BEEF-vdW run on Ag4Sr4TeS3Br4 [#107] (remark: doubtful: it includes the strain energy of another functional's geometry) finished: energy relative to the composition-weighted average of SrAgTeBr and SrAgSBr in their P4/nmm forms = 19.35 meV/atom
MACE-MPA-0 (machine-learned potential) run on Nb3AsP2 [#43], (010) slab, film thickness 7.1 Å finished: surface energy = 1.74 J m-2
PBEsol run on TiMnGaC [P63mc], (10-10) surface, 5.1 Å film finished: surface energy = 2.49 J m-2
HSE06 run on RuNiLa2O6 [#14], Ni-site Sb (Sb_Ni), 1 out of 4 (remark: doubtful: the k-mesh, or the interpolation on it, may be too coarse) finished: theoretical energy gap between occupied and unoccupied states = 0.051 eV
PET-OMat-S (machine-learned potential) run on CaBa5 [#123], (101) slab, film thickness 13.7 Å finished: surface energy = 0.27 J m-2
r2SCAN+rVV10 run on Al3Ru2 [#139], Al-site As (As_Al) (next to 9 Al and 5 Ru), 1 out of 27 finished: substitution energy = 0.52 eV
vdW-DF run on LaY2Ga3N6 [C2] (remark: doubtful: it includes the strain energy of another functional's geometry) finished: energy relative to the composition-weighted average of LaGaN2 and YGaN2 in their P3121 forms = -3.414 meV/atom
PET-OMat-S (machine-learned potential) run on Si2CGe [#8], neutral vacant Si site (Va_Si) (site 6 of 8), 48-atom supercell, elemental reference states finished: ΔEf = 2.83 eV
rVV10 run on ordered PtS0.8Se0.6Te0.6 [#156] (remark: doubtful: the average over energy may be far from the value at the Fermi level itself, and can even change the other way) finished: DOS within ~0.4 eV of EF = 0.318 states/eV per atom
r2SCAN+D3(BJ) run on Zr3S5Te [#146] finished: atomic volume = 24.6 Å3/atom
SevenNet-l3i5 (machine-learned potential) run on RhSrBaO3 [#12], O-site N (N_O) (site 2 of 3), 1 out of 18 finished: substitution energy = 3.63 eV
MACE-MPA-0 (machine-learned potential) run on ordered Hf0.5Ti0.5Au [#12] finished: polycrystalline transverse sound velocity = 1.376 km s⁻¹, Debye characteristic temperature from elastic data = 175.7 K
r2SCAN-L run on V2MgO4 [#141] finished: DOS within ~0.4 eV of EF = 0.523 states/eV per atom, maximum local spin moment = 1.695 μB; vs expt.: ordered moment 0.7 μB (for V, neutron diffraction)
SevenNet-l3i5+D3(BJ) (machine-learned potential) run on CuBa2LiP2 [#187], Li-site Zn (Zn_Li), 1 out of 4 finished: substitution energy = 0.13 eV
BEEF-vdW run on ordered Mg0.25Cd0.125Zn0.625O [#160], neutral Cd interstitial (Cd_i), 48-atom supercell, elemental reference states (remark: doubtful: it includes the strain energy of another functional's geometry) finished: ΔEf = 4.24 eV
r2SCAN run on NaO4I [#15], (001) slab, film thickness 5.9 Å finished: electron affinity χ = 5.53 eV